Calculated properties

MACE-MPA-0 (machine-learned potential) run on BeZn2S2Te (Imm2) finished: volume per atom = 21 A^3/atom
HSE06@PBE run on ε-Bi2O3, biaxially strained by +1% in the (100) plane finished: theoretical minimum vertical band gap = 3.361 eV; vs experiment: unstrained Bi2O3 (β, tetragonal, P-421c): band gap = 2.58 eV
PBEsol run on quartz-type BeF2 (P3121) (remark: doubtful) finished: volume per atom = 11 A^3/atom; vs experiment: volume = 11.21 Å³/atom (100 K, diffraction)
PBE run on Sc4GaN5 (I4/mmm), lattice parameters set to Sc4InN5 values (remark: doubtful: the gap is so narrow that the bands may be inverted) finished: CBM effective mass = 0.24 m0